Simulation summary

We ran PBEsol on Co2 Cu5 Ni5 (C2/m) (under biaxial strain of +1.5% in the (001) plane) and found that its magnetic moment is 0.46 μB per atom.

We ran r2SCAN+rVV10 on Fe1 Li4 N2 (Immm) and found that its magnetic moment is 0.36 μB per atom.

When Pt1 Pu1 (R-3m) is calculated with LDA (remark: not the ground state), the magnetic moment is 1.81 μB per atom. In experiments on Pt1 Pu1 (CrB type, Cmcm), the saturation moment per atom is 0.1 μB (approximate, magnetization).

When Cr1 Zn1 (P4/nmm) (parallel spins) is calculated with PBEsol, the magnetic moment is 0.00 μB per atom.

When Co1 Fe7 (Pmmm) is calculated with OFR2, the magnetic moment is 2.36 μB per atom.

When Fe5 Ir1 (Cmmm) is calculated with PBEsol, the magnetic moment is 2.16 μB per atom.

We ran r2SCAN on Al3 Co2 Fe2 Si1 (P4/mmm) (under uniaxial strain of +2% in the [001] direction) and found that its magnetic moment is 0.22 μB per atom.

When UCu2Si2 (P4/nmm) is calculated with rVV10, the magnetic moment is 0.45 μB per atom. As measured, UCu2Si2 (I4/mmm) has a saturation moment per atom of 0.31 μB (single crystal, 4.2 K, magnetisation).

When Nb2Fe3Ni (R-3m) (spins 120° order) is calculated with AM05, the magnetic moment is 0.00 μB per atom.

When Ba3 O5 Ru1 (Immm) is calculated with PBEsol, the magnetic moment is 0.09 μB per atom.

We ran PBEsol+SOC on O8 Rh1 S1 Se1 (Cm) and found that its magnetic moment is 0.09 μB per atom.

When Co6 Fe1 Pd1 (Cmmm) is calculated with AM05, the magnetic moment is 1.59 μB per atom.

When Cu1 Mn1 O2 (P-1) (under biaxial strain of -1% in the (001) plane) is calculated with PBEsol, the magnetic moment is 0.00 μB per atom.

We ran PBEsol on Bi1 Ir1 La1 O6 (P-31c) (using the LaIrSbO6 cell parameters) and found that its magnetic moment is 0.11 μB per atom.

We ran r2SCAN on Co4 Nb1 Ti3 (R-3m) and found that its magnetic moment is 0.60 μB per atom.

We ran PBEsol on Mn4 Pb1 Se2 Te3 (I-4m2) and found that its magnetic moment is 1.94 μB per atom.